Computed values

compound; space group; case; theory; remark; highest-frequency Γ mode without LO–TO splitting [1/cm]; measured
LiNaO4S; I-4; -; HSE06; without LO-TO splitting; 1124; -
Ge2HgNiY; I-4m2; -; PBEsol; without LO-TO splitting; 277; -
La6As3P; Cm; -; PBEsol; without LO-TO splitting; 252; -
Ge3S2Se3Sn2; R3m; under an applied pressure of 0.5 GPa; r2SCAN; without LO-TO splitting; 257; -
Ge2HgTe4Zn; C2/m; -; PBEsol; without LO-TO splitting; 158; -
AgAu2CaZn2; P-3m1; -; HSE06; without LO-TO splitting; 186; -
BaO2; Immm; -; vdW-DF2; without LO-TO splitting; 742; BaO2 (I4/mmm): highest zone-centre phonon = 843 cm⁻¹ (powder, Raman)
AgCsO2; C2/c; in the unit cell of RbAgO2; r2SCAN; without LO-TO splitting; 612; -
CdIn2N8P2Zn3; P1; -; PET-MAD-S 1.6 (machine-learned potential); without LO-TO splitting; 909; -
BeCd3S4; P-43m; biaxially strained by +0.5% in the (001) plane; r2SCAN; without LO-TO splitting; 451; -
Pb2HgSnTe4; R3m; -; PET-MAD-S 1.6 (machine-learned potential); without LO-TO splitting; 124; -
AsB3N2; I-4m2; +2.25% uniaxial strain parallel to [110]; r2SCAN; without LO-TO splitting; 996; -